r²SCAN+rVV10 gives NdSb₂ [Cmce, no. 64] a real part of the dielectric function at 633 nm of 2.9 and an absorptive part ε_2 of the complex permittivity for 633 nm light of 11.
r2SCAN predicts that NbTi₃C₄ [Cmmm, no. 65] has a shear modulus of 208 GPa, a modulus of elasticity of 499 GPa, a lateral contraction ratio ν of 0.20, a theoretical density of 5.66 g/cm3, an incompressibility K of 276 GPa and a universal anisotropy factor A_U of 0.01. When Ti0.75Nb0.25C (alloy, Fm-3m) is measured, the Young's modulus is 497 GPa (nanoindentation).
r2SCAN predicts that Mn₆YGe₆ [P6/mmm, no. 191] has a nearest-neighbour bond length d(Mn–Ge) of 2.52 Å, a shortest Ge–Ge distance of 2.53 Å and a nearest-neighbour bond length d(Y–Ge) of 2.81 Å.
r2SCAN gives Sc3PtGa2Al3 [P-62m] a reflectance at 450 nm of 48 %, a reflectance at 550 nm of 55 %, a reflectance at 633 nm of 54 % and a reflectance at 650 nm of 53 %.